{"compound": "orthorhombic Cs3Cu2I5", "space_group": "Pnma, No. 62", "experiment": "optical gap 4.1 eV (300 K, lowest peak of the photoluminescence excitation spectrum)", "method": "revTPSS", "remark": "it relaxed far from the starting structure", "calculated direct band gap [eV]": 2.53}